{"compound": "BaCr4O9", "space_group": "P-6c2", "method": "PBE+U", "a [Å]": 6.923, "unit-cell parameter c [Å]": 10.40}
{"compound": "Ag6InSn", "space_group": "P4/mmm", "method": "PET-OMat-S (machine-learned potential)", "bulk modulus K [GPa]": 75}
{"compound": "GaSc3O6", "space_group": "R3", "method": "r²SCAN", "theoretical E_gap [eV]": 4.88}
{"compound": "Ga2AlN3", "space_group": "Immm", "system": "under uniaxial strain of -1% in the [001] direction", "method": "PBEsol", "volume [Å3/atom]": 9.0}
{"compound": "CoPt3Cu3", "space_group": "Imm2", "system": "+0.75% isotropic strain within the (001) plane", "method": "EAM (force field)", "strain energy [meV atom⁻¹]": 1.184, "mean in-plane stress σ∥ (positive = tensile) [GPa]": 1.959}
{"compound": "InGaAl2O6", "space_group": "Cm", "system": "+4.5% isotropic strain within the (100) plane", "method": "PBEsol", "a [Å]": 11.89, "unit-cell edge length b [Å]": 3.225, "unit-cell parameter c [Å]": 6.107, "mass density [g/cm^3]": 4.908, "average nearest-neighbour interatomic distance [Å]": 1.852, "shortest Al nearest-neighbour distance [Å]": 1.779}
{"compound": "AlHf2NbO8", "space_group": "Cmm2", "method": "r²SCAN", "theoretical smallest valence-to-conduction band gap at the same k-point [eV]": 2.979}
{"compound": "CdZn4S4Se", "space_group": "R3m", "method": "PBEsol", "me* [m0]": 0.14}
{"compound": "V2WMoS8", "space_group": "P-6m2", "system": "under uniaxial strain of -2% in the [1-100] direction", "method": "PBE+D3(BJ)", "a [Å]": 3.103, "unit-cell parameter c [Å]": 23.73, "mass density [g/cm^3]": 5.290, "average nearest-neighbour interatomic distance [Å]": 2.356, "shortest S nearest-neighbour distance [Å]": 2.325, "longest S–X distance (X = first-shell neighbor) [Å]": 2.405}
{"compound": "Na2Ti2Sb2O", "space_group": "I4/mmm", "method": "MS2", "electronic density of states near the Fermi level (within about 0.2 eV) [states/eV per atom]": 0.390, "spin polarization ratio near the Fermi energy [%]": -3.96, "largest local spin magnetic moment μ_spin [μB]": 0.462}
{"compound": "ZrTi7N4", "space_group": "Cm", "system": "-2% isotropic strain within the (001) plane", "method": "GFN1-xTB (tight binding)", "remark": "doubtful: it relaxed to a cell whose proportions differ from the given one's by over 8%", "strain energy [meV atom⁻¹]": 9.877, "mean in-plane stress σ∥ (positive = tensile) [GPa]": -7.223}
{"compound": "YTiO3", "space_group": "Pm-3m", "method": "SevenNet-l3i5 (machine-learned potential)", "volume [Å3/atom]": 11.8, "measured": "YTiO3 (Pnma): volume 11.47 Å³/atom (127 K, diffraction)"}